Simulation summary

According to DFT-PBEsol, Cl substituting for Se (site 4 of 4) in MgZnSSe (Pm) (1 in 8) (remark: doubtful: the moment doesn't fit the electron count, so bands are partly filled on this k-mesh) has a cell spin magnetic moment of 0.704 μB and a largest single-site spin moment (m_max) of 0.115 μB.
According to DFT-HSE06, the (100) surface of IrLa3 (No. 62) (11.0 Å thick layer) has an electronic DOS in a window of about ±0.2 eV centered on the Fermi energy of 0.950 states/eV per atom.
According to DFT-r2SCAN, the (11-20) surface of Ag2Cu5 (No. 166) (6.7 Å thick layer) has a theoretical band gap of 0.00 eV.
According to vdW-DF-C09, the (100) surface of Rh3Pt (I4/mmm) (5.7 Å film) (remark: doubtful: it includes the strain energy of another functional's geometry) has a surface energy γ of 2.94 J/m².
According to DFT-r2SCAN, a neutral V_Au center (next to 6 Au and 8 Zn) in Au4NiZn3 (No. 123) (32-atom host supercell) has a mean outward displacement of first-shell atoms from the defect site of -0.080 angstrom and a largest displacement of a host atom of 0.165 angstrom.
According to mBEEF, the (100) surface of KIO2F2 (potassium difluorodioxoiodate) (No. 29) (12.4 Å thick layer) (remark: doubtful: it includes the strain energy of another functional's geometry) has a surface energy γ of 0.28 J/m².
At the DFT-HSE06 level, an As_Bi center (site 1 of 4) in Bi3O5 (No. 2) (on 1 of 12 sublattice sites) shows a theoretical widest gap in the density of states around EF of 2.446 eV and a theoretical HOMO-LUMO gap of 2.446 eV.
At the DFT-r2SCAN level, AlY2 (No. 62) shows an electronic DOS in a window of about ±0.4 eV centered on the Fermi energy of 0.834 states/eV per atom.
Measurements on CoTi2 (Fd-3m) find a band gap of 0 eV (a metal, no gap). At the DFT (LDA) level, CoTi2 (No. 139) shows a theoretical band gap of 0.00 eV.
When bulk ZrTiO4 (alloy, Pbcn) is measured, the band gap is 3.65 eV (diffuse reflectance at room temperature). According to LAK, the (010) surface of ZrTiO4 (zirconium titanate) (No. 13) (15.4 Å thick layer) has a theoretical smallest valence-to-conduction band gap at the same k-point of 3.865 eV.
At the DFT-r2SCAN level, Co3Ir5Ru4 (No. 5) shows an electronic DOS in a window of about ±0.4 eV centered on the Fermi energy of 1.024 states/eV per atom, a spin polarisation near the Fermi level of -12.41 % and a largest single-site spin moment (m_max) of 1.707 μB.
According to DFT-PBEsol, a Zn_Al center (next to 1 As and 3 P) in Al4AsPSb2 (No. 160) (on 1 of 16 sublattice sites) has an energy of substitution of 0.62 eV.
According to DFT-HSE06, Ti3Ru4Al (Fmmm) has a mean atomic volume of 13.9 Å³/atom.
According to DFT-HSE06, Al4Ir2Mn (No. 166) has a theoretical band gap of 0.00 eV.
According to rev-vdW-DF2, a neutral V_Ti center in PdRh2Ti (No. 123) (32-atom host supercell) has an electronic DOS in a window of about ±0.4 eV centered on the Fermi energy of 0.948 states/eV per atom.
According to DFT-PBEsol, AgNiZn4 (No. 12) has a mean atomic volume of 13.5 Å³/atom.